DFT results

TiPt2Al4 [No. 166] / DFT-r2SCAN / bulk modulus 156 GPa
Ti5AgGa3 [No. 193] / DFT-r2SCAN / bulk modulus 122 GPa
Ni4Rh3Ir [C2/m] / DFT-r2SCAN / bulk modulus 234 GPa
CuInTe2 [No. 31] / r2SCAN+rVV10 / bulk modulus 50 GPa [experimental value: CuInTe2 (I-42d): bulk modulus 45 GPa (at room temperature)]
Na4PuMo4O16 [No. 88] / DFT-r2SCAN / bulk modulus 47 GPa
YScRhZn [No. 216] / DFT-r2SCAN / bulk modulus 98 GPa
MgAl7 [Fm-3m] / DFT-r2SCAN / bulk modulus 84 GPa
SrRhCuIn [No. 160] / DFT-r2SCAN / bulk modulus 59 GPa
Cs2SiTe4 [No. 12] / r2SCAN+rVV10 / bulk modulus 13 GPa
C3H6O2 [No. 14] / r2SCAN+rVV10 / bulk modulus 12 GPa
SmPd2Ga2 [No. 139] / DFT-r2SCAN / bulk modulus 107 GPa
Zr4NbGa3 [I4/mcm] / DFT-r2SCAN / bulk modulus 123 GPa
Ag2MgGaSe4 [No. 82] / r2SCAN+rVV10 / bulk modulus 56 GPa
Zr2NiPt [No. 11] / DFT-r2SCAN / bulk modulus 162 GPa
ScCoNiP2 [No. 119] / DFT-r2SCAN / bulk modulus 170 GPa
rock salt ScSe / DFT-r2SCAN / bulk modulus 89 GPa